Simulation summary

| Compound | Space group | System | Method | Remark | Volume [Å³/atom] | experiment |
|---|---|---|---|---|---|---|
| PbSiS4 | #82 | - | PET-OMAD-S (machine-learned potential) | - | 26.2 | - |
| ordered Ge0.125Si0.875 | #121 | +1% biaxial strain parallel to (001) | GGA-PBEsol | - | 20.6 | - |
| MgCd2Zn3Te6 | #25 | - | r²SCAN | - | 31.6 | - |
| Fr2PIBr4 | #107 | - | r²SCAN | - | 42.8 | - |
| CdB | #166 | - | r2SCAN+rVV10 | - | 13.4 | - |
| BaSrMg2SeS3 | Pmm2 | - | LDA | - | 23.8 | - |
| zinc-blende mercury selenide | #216 | -2% biaxial strain parallel to (110) | Stillinger-Weber (force field) | - | 27.6 | unstrained HgSe (F-43m): volume = 27.98 Å³/atom (diffraction) |
| Ge3Se | Cmcm | - | optPBE-vdW | - | 21.9 | - |
| SrB2PtO6 | #148 | - | PET-MAD-S 1.6 (machine-learned potential) | - | 11.6 | - |
| ScTi3 | #194 | - | r²SCAN | - | 18.8 | - |
| Pt2AuZn3 | #123 | external pressure of 3 GPa | BEEF-vdW | - | 15.2 | - |
| W3Si2Ge4 | #5 | - | GGA-PBEsol | - | 14.4 | - |
| Ti8Zn3Pt | #12 | - | r²SCAN | - | 16.0 | - |
| La2Bi2O4SeS | #6 | - | r²SCAN | - | 20.8 | - |
| rhombohedral aluminum fluoride | - | - | PET-MAD-S 1.6+D3(BJ) (machine-learned potential) | - | 10.5 | volume = 10.90 Å³/atom (diffraction) |
| Rb3LuBr6 | R-3 | - | HSE | - | 41.7 | - |
| KInP2S6 | #44 | - | r²SCAN | - | 25.8 | - |
| ZrHfGe2Sb2 | #99 | - | GGA-PBEsol | - | 20.4 | - |
| Sc3TiSn2N2 | #156 | - | GGA-PBEsol | - | 15.8 | - |
| Ba2Cu | #139 | - | MACE-MPA-0 (machine-learned potential) | - | 41.4 | - |
| Rb3LuCl6 | #148 | - | HISS | - | 35.0 | - |
| BeHg2Zn2Se5 | #119 | -1.2% [100] uniaxial strain | r²SCAN | - | 23.9 | - |
| Pt2Mo-type MoNi2 | Immm | - | r2SCAN-L | - | 12.2 | - |
| Ba3SnS4 | #25 | external pressure of 8 GPa | HSE12s+SOC | - | 26.0 | - |
| LaGaSeS | #6 | - | HSE | - | 23.7 | - |
| 1T-hafnium disulfide | #164 | - | PET-MAD-S 1.6+D3(BJ) (machine-learned potential) | - | 22.3 | - |
| β-zirconium monosilicide | #63 | - | rev-vdW-DF2 | - | 17.6 | volume = 17.49 Å³/atom (diffraction) |
| Al5N2P3 | R3m | -2.4% uniaxial strain along [11-20] | r²SCAN | - | 15.9 | - |
| Y3Cu2PdIn3 | #189 | - | PET-MAD-S 1.6 (machine-learned potential) | doubtful: it relaxed to a cell whose proportions differ from the given one's by over 8% | 21.4 | - |
| Sn2Ge4Si3C3 | P1 | - | GGA-PBEsol | doubtful: it relaxed to a cell whose proportions differ from the given one's by over 8% | 17.9 | - |
| KLi5H4At2 | #21 | - | r²SCAN | - | 17.6 | - |
| TaIr2 | #10 | - | BEEF-vdW | - | 15.6 | - |